Computed values

When Al2 Ga1 N3 in P-3m1 is calculated with DFT-PBEsol (remark: without LO-TO splitting), the highest optical phonon frequency at Γ is 762 1/cm.
When Ge2 Hf1 Si2 Ti1 in F222 is calculated with PET-MAD-S 1.6 (machine-learned potential) (remark: without LO-TO splitting), the highest optical phonon frequency at Γ is 357 1/cm.
We ran DFT-PBEsol on Bi2 Cs1 in Fd-3m (remark: without LO-TO splitting) and found that its highest optical phonon frequency at Γ is 76 1/cm.
When wurtzite boron phosphide (under 16 GPa pressure) is calculated with DFT (LDA) (remark: without LO-TO splitting), the highest optical phonon frequency at Γ is 881 1/cm. In experiments on BP (zinc blende, F-43m) at ambient pressure, the highest zone-centre phonon is 794 cm⁻¹ (300 K, Raman scattering).
We ran DFT-PBEsol on tetragonal barium molybdate (remark: without LO-TO splitting) and found that its highest optical phonon frequency at Γ is 886 1/cm. Experiment gives it a highest zone-centre phonon of 892 cm⁻¹ (spontaneous Raman).
We ran DFT-PBEsol on B2 YZn in Pm-3m (uniaxial strain ∥ [001]: -1.5%) (remark: without LO-TO splitting) and found that its highest optical phonon frequency at Γ is 149 1/cm.
When Cd1 N1 V3 in Pm-3m is calculated with PET-OMat-S (machine-learned potential) (remark: without LO-TO splitting), the highest optical phonon frequency at Γ is 631 1/cm.
We ran DFT-PBEsol on Al1 B1 N1 P1 in P3m1 (remark: without LO-TO splitting) and found that its highest optical phonon frequency at Γ is 853 1/cm.
We ran DFT-PBE on rocksalt tin antimonide in Fm-3m (remark: without LO-TO splitting) and found that its highest optical phonon frequency at Γ is 74 1/cm.
When C1 Sc3 Zn1 in Pm-3m is calculated with DFT-PBEsol (remark: without LO-TO splitting), the highest optical phonon frequency at Γ is 407 1/cm.
When K2NiF4-type strontium orthotitanate (uniaxial strain ∥ [001]: -1%) is calculated with DFT-PBEsol (remark: without LO-TO splitting), the highest optical phonon frequency at Γ is 574 1/cm. Experimentally, unstrained Sr2TiO4 (I4/mmm) has a highest zone-centre phonon of 578 cm⁻¹ (powder, Raman).
When C4 Mo1 Ru1 W2 in Pmm2 is calculated with DFT-r2SCAN (remark: without LO-TO splitting), the highest optical phonon frequency at Γ is 734 1/cm.
When rock-salt SnAs in Fm-3m (at 3 GPa) is calculated with PET-MAD-S 1.6 (machine-learned potential) (remark: without LO-TO splitting), the highest optical phonon frequency at Γ is 72 1/cm.
We ran PET-OMAD-S (machine-learned potential) on Ti3AlC in Pm-3m (remark: without LO-TO splitting) and found that its highest optical phonon frequency at Γ is 711 1/cm.
When C1 Na1 O1 P1 in R3m is calculated with vdW-DF-C09 (remark: without LO-TO splitting), the highest optical phonon frequency at Γ is 1753 1/cm.
When Bi1 Cu1 Mg1 in F-43m (in the MgCuSn lattice) is calculated with PET-OMAD-S (machine-learned potential) (remark: without LO-TO splitting), the highest optical phonon frequency at Γ is 231 1/cm.
We ran DFT-PBEsol on As1 Au1 Ba1 in P6_3/mmc (remark: without LO-TO splitting) and found that its highest optical phonon frequency at Γ is 152 1/cm.
When C2 Si1 Ti1 in R3m (biaxial ε∥ = +1%, (0001) plane) is calculated with DFT-PBEsol (remark: without LO-TO splitting), the highest optical phonon frequency at Γ is 745 1/cm.
When WNb2CN2 in P-6m2 is calculated with DFT-PBEsol (remark: without LO-TO splitting), the highest optical phonon frequency at Γ is 692 1/cm.
We ran DFT-PBEsol on B2 AuZn in Pm-3m (remark: without LO-TO splitting) and found that its highest optical phonon frequency at Γ is 143 1/cm.
When PdTe2 in P-3m1 is calculated with PET-MAD-S 1.6 (machine-learned potential) (remark: without LO-TO splitting), the highest optical phonon frequency at Γ is 176 1/cm.
When stishovite (silica) in P4_2/mnm (uniaxial strain ∥ [110]: +2%) is calculated with DFT-PBEsol (remark: without LO-TO splitting), the highest optical phonon frequency at Γ is 909 1/cm. When unstrained SiO2 (P42/mnm) is measured, the highest zone-centre phonon is 966.2 cm⁻¹ (Raman).
We ran DFT-PBEsol on cadmium telluride (CdTe) (under 6 GPa pressure) (remark: without LO-TO splitting) and found that its highest optical phonon frequency at Γ is 172 1/cm. As measured, CdTe (F-43m) at ambient pressure has a highest zone-centre phonon of 141 cm⁻¹ (Raman scattering).
We ran PET-OMAD-S (machine-learned potential) on Al2 Ir1 Rh1 in P4/mmm (remark: without LO-TO splitting) and found that its highest optical phonon frequency at Γ is 410 1/cm.